First-principles data

DFT (LDA) run on In₂PbGeTe₂ (space group #8) (remark: doubtful: it includes the strain energy of another functional's geometry) finished: energy of mixing from InGeTe and InPbTe in the R-3m structure = -2.393 meV/atom
optB88-vdW run on BaPtTlSn₂ (space group #44) finished: volume = 29.5 Å³ per atom
PET-OMat-S (machine-learned potential) run on Ti₃Pt₃Pb₂Si (space group #156) (remark: without LO-TO splitting) finished: highest zone-center phonon frequency = 319 cm⁻¹
hybrid DFT (HSE06) run on MgTa₂Zr (space group #99), on the lattice of MgHf2Zr finished: calculated band gap = 0.00 eV
mBEEF run on TaNbPt₂Pd₈ (space group #12), +1.5% uniaxial strain along [100] finished: calculated band gap = 0.00 eV
DFT (r2SCAN) run on ordered In₀.₄Ga₀.₆N (space group #119) finished: calculated band gap = 0.86 eV [lab value: In0.4Ga0.6N (alloy, P63mc): band gap = 2.05 eV (film, optical transmission)]
DFT-PBEsol run on NaScTi₂O₆ (space group #146) finished: volume = 10.8 Å³ per atom
SOGGA run on IrPt3 (space group I4/mmm) finished: volume = 14.6 Å³ per atom
r²SCAN+rVV10 run on Sn₂Se₂S (space group #6) finished: formation energy = -0.46 eV per atom
r²SCAN+D3(BJ) run on Ba₄SbTe₂Cl (space group #139) (remark: doubtful) finished: static dielectric constant = 15.7
mBEEF run on SrZn₅ (space group #216) finished: calculated band gap = 0.00 eV
HISS run on BaSrCuSb₂ (space group #36) finished: density of states within about 0.2 eV of the Fermi level = 0.502 states/eV per atom
optB86b-vdW run on C49 hafnium digermanide, +1% uniaxial strain along [001] finished: density of states within about 0.2 eV of the Fermi level = 0.279 states/eV per atom
SevenNet-0 (machine-learned potential) run on ZrRu₃B (space group #221) finished: shear modulus (Hill average) = 75.61 GPa, Young's modulus (Hill average) = 205.1 GPa, elastic constant C11 = 419.2 GPa, elastic constant C12 = 147.8 GPa, elastic constant C44 = 50.03 GPa, Poisson's ratio (Hill average) = 0.356
PET-MAD-S 1.6+D3(BJ) (machine-learned potential) run on Ir₄Se₃SF₄ (space group #160) finished: shear modulus (Hill average) = 26.89 GPa, Young's modulus (Hill average) = 68.78 GPa, elastic constant C11 = 145.9 GPa, elastic constant C12 = 58.26 GPa, elastic constant C13 = 21.72 GPa, elastic constant C33 = 50.80 GPa
DFT (r2SCAN) run on Mg₂Bi₂O₇ (space group #12) (remark: doubtful: two programs disagree under PBEsol) finished: mean electronic relative permittivity = 4.982, long-wavelength refractive index (mean over directions) = 2.232
PET-OMat-S (machine-learned potential) run on ordered Ga₀.₂Al₀.₈N (space group #160), at 8 GPa finished: volume = 10.5 Å³ per atom
r²SCAN+rVV10 run on ordered Al₀.₅In₀.₂₅Ga₀.₂₅ (space group #123) (remark: doubtful) finished: density of states within about 0.2 eV of the Fermi level = 0.376 states/eV per atom, mean Fermi velocity = 12.65 10⁵ m/s
optB88-vdW run on rutile tin dioxide (space group #136) finished: volume = 12.5 Å³ per atom [lab value: volume = 11.92 Å³/atom (diffraction)]
DFT (r2SCAN) run on MgZr₃ (space group #69) finished: density of states within about 0.4 eV of the Fermi level = 0.947 states/eV per atom
TASK run on In₂Al₄P₅As (space group #156) finished: mean electron effective mass = 0.36 electron masses
MACE-MPA-0 (machine-learned potential) run on MgSc₂ZrO (space group #123) (remark: without LO-TO splitting) finished: highest zone-center phonon frequency = 400 cm⁻¹
DFT (LDA) run on barium stannate (BaSnO₃) (space group #63) finished: calculated band gap = 2.37 eV [lab value: BaSnO3 (Pm-3m): band gap = 3.0 eV]
DFT (r2SCAN) run on CsRbZn₂P₂ (space group #164) finished: hole mass (harmonic mean over directions) = 0.219 m_e
DFT (r2SCAN) run on B₃N₂As (space group #156), on the lattice of B3N2P finished: calculated band gap = 0.00 eV
rSCAN run on Ba2RuAgC (space group P4/mmm) (remark: doubtful) finished: density of states within about 0.2 eV of the Fermi level = 0.555 states/eV per atom
DFT-PBEsol run on Sr₂CrO₂Cl₂ (space group #139) (remark: not the ground state) finished: formation energy = -2.34 eV per atom
DFT-PBEsol run on MoSi2-type Ti₂Pd (space group #139) finished: bulk modulus = 156 GPa
GW (G0W0 from PBEsol) run on Cd₂HgMgSe₄ (space group #25), on the lattice of Cd2HgMgS4 finished: calculated band gap = 1.51 eV
hybrid DFT (HSE06) run on KIF₂ (space group #194) finished: calculated smallest direct gap = 3.057 eV
DFT-PBEsol run on HgCdSSe (space group #25) finished: formation energy = -0.38 eV per atom
DFT (r2SCAN) run on MgPdNiIn (space group F-43m) finished: volume = 15.6 Å³ per atom